First-principles data

According to GGA-PBE, PtNiSi2 (Pmn21) (+1.6% biaxial strain in the (100) plane) has a computed band gap of 0.00 eV. At the DFT-LDA level, Ti3Cu2Ru (No. 59) shows a cell volume per atom of 13.6 A^3/atom. According to GGA-PBEsol, HfZr2SiO8 (No. 12) (-1% [100] uniaxial strain) has a cell volume per atom of 11.3 A^3/atom. At the PET-MAD-S 1.6 (machine-learned potential) level, B20 CoSi (P213) shows a polycrystalline longitudinal sound velocity of 7.358 km s⁻¹, a polycrystalline transverse sound velocity of 4.175 km s⁻¹ and a Debye temperature (elastic) of 631.4 K. In the lab, it shows a Debye temperature of 625 K (single crystal, from elastic constants, from measured low-temperature elastic constants). According to DFT-LDA, ReBiO4 (Cmcm) (-3% uniaxial strain along [001], other dimensions held) has a density of states N(E) averaged over approximately E_F ± 0.4 eV of 0.225 states/eV per atom, an elastic strain energy of 9.491 meV/atom and a uniaxial stress (+ tensile, − compressive) of -7.347 GPa. At the GGA-PBE level, Ti2TaNbN4 (No. 10) (at p = 8 GPa) shows a cell volume per atom of 9.9 A^3/atom. At the GGA-PBEsol level, Mg6S4SeTe (No. 156) shows a ΔH_f of -1.26 eV/atom. According to GGA-PBE, ScGa2AlO6 (No. 146) (-1.5% isotropic strain within the (0001) plane) (remark: doubtful) has an elastic strain energy of 6.599 meV/atom. According to HSE, ScGe2SbTe5 (No. 156) (-2% isotropic strain within the (0001) plane) has a computed band gap of 0.64 eV. According to PET-OMat-S (machine-learned potential), Mg3Cu3As4 (No. 215) (+1% isotropic strain within the (001) plane) has an elastic strain energy of 0.926 meV/atom and a ⟨σ_∥⟩ (tension positive) of 0.746 GPa. At the SevenNet-l3i5 (machine-learned potential) level, manganese disilicide (No. 225) (remark: without LO-TO splitting) shows an ω_max(Γ) of 347 cm-1. At the GGA-PBEsol level, LaPdCu4 (No. 160) shows a lattice constant a of 4.966 Å, a lattice parameter c of 13.10 Å, a volumetric mass density of 8.892 g/cm^3, a mean nearest-neighbor separation of 2.612 Å, a shortest center-to-vertex distance in the La coordination polyhedron of 2.910 Å and a longest La–X distance (X = first-shell neighbor) of 3.186 Å. At the SevenNet-0 (machine-learned potential) level, C15b Laves phase MgCu4Sn shows a ΔH_f of -0.11 eV/atom. According to r2SCAN+rVV10, GaAlSb2 (No. 160) has a computed band gap of 0.49 eV. According to GFN1-xTB (tight binding), Ga5AlN6 (No. 146) (remark: without LO-TO splitting) has an ω_max(Γ) of 500 cm-1. At the rev-vdW-DF2 level, W2MoNbS8 (No. 156) (at p = 4 GPa) shows a computed band gap of 0.00 eV. At the CHGNet 0.3.0 (machine-learned potential) level, ZrTi2N3 (No. 12) (-2.4% isotropic strain within the (010) plane) shows a cell volume per atom of 10.3 A^3/atom. At the revPBE level, TiSSe (P3m1) (on the lattice of ZrSSe) shows a computed band gap of 0.28 eV. At the PBE+D3(BJ) level, NbReS3Se (No. 156) shows a volumetric mass density of 6.834 g/cm^3, a mean nearest-neighbor separation of 2.445 Å, a lattice constant a of 3.287 Å, a lattice parameter c of 11.79 Å and an average distance from the Nb site to its 6 nearest neighbors of 2.512 Å. At the GGA-PBE level, rock salt sodium fluoride shows a volumetric mass density of 2.692 g/cm^3, a mean nearest-neighbor separation of 2.348 Å, a lattice constant a of 4.697 Å and an average distance from the F site to its 6 nearest neighbors of 2.348 Å. Measurements on it find a density of 2.79 g/cm³ (cubic, single crystal, 298 K) and a = 4.634 Å (villiaumite, rock salt, 298 K, X-ray diffraction). According to GGA-PBE, NbVN2 (No. 25) (+1.6% (001) biaxial strain, out-of-plane dimension fixed) has a mean nearest-neighbor separation of 2.159 Å, a shortest center-to-vertex distance in the N coordination polyhedron of 2.133 Å and a longest N–X distance (X = first-shell neighbor) of 2.210 Å. According to PET-OMat-S (machine-learned potential), hcp Ir (P63/mmc) has a cell volume per atom of 14.6 A^3/atom. Measurements on Ir (Fm-3m) find a volume of 14.15 Å³/atom (diffraction). According to DFT-LDA, Ti3Cr3C2N4 (No. 156) (remark: doubtful) has a magnetization M of 0.18 μB/atom. According to HSE, NaCrSe2 (No. 12) (remark: not the ground state) has a magnetization M of 0.00 μB/atom. Experimentally, NaCrSe2 (R-3m) has a saturation moment per atom of 0.75 μB (single crystal, in a saturating field, 2 K, SQUID magnetometry).